Crystal & Symmetry & Case & Method & Volume per atom [Å3/atom] & measured \\
\hline
trigonal MgBeSe$_{2}$ & P3m1, No. 156 & - & PET-OMAD-S (machine-learned potential) & 21.3 & - \\
tetragonal PbZn$_{2}$S$_{2}$Se & I$\bar{4}$m2, No. 119 & - & PET-OMat-S (machine-learned potential) & 26.0 & - \\
orthorhombic WNbC$_{2}$ & Pmm2, No. 25 & - & PET-MAD-S 1.6 (machine-learned potential) & 11.1 & - \\
trigonal HgZnS$_{2}$ & P3m1, No. 156 & - & PET-MAD-S 1.6 (machine-learned potential) & 22.7 & - \\
c-BN & - & - & GGA-PBE & 6.0 & volume = 5.91 Å³/atom (diffraction) \\
Ge & - & -1.5% (001) biaxial strain & GGA-PBE & 23.5 & unstrained Ge (Fd-3m): volume = 22.63 Å³/atom (298 K, diffraction) \\
SiSn & R-3m & - & revTPSS & 26.8 & - \\
Mg3S2Se & I-4m2 & - & GGA-PBEsol & 23.7 & - \\